TiZr2GeO8 in Imm2 / GGA-PBEsol / atomic volume: 11.3 A^3/atom
TaMo5 in Cmmm, at 10 GPa / HSE / atomic volume: 15.2 A^3/atom
ZnTe in P6422, +0.75% uniaxial strain parallel to [0001] / Stillinger-Weber (force field) (remark: doubtful: it relaxed to a cell whose proportions differ from the given one's by over 8%) / atomic volume: 26.7 A^3/atom [measured: unstrained ZnTe (F-43m): volume 28.22 Å³/atom (diffraction)]
SnZrHfTe6 in P3m1 / optB88-vdW / atomic volume: 32.9 A^3/atom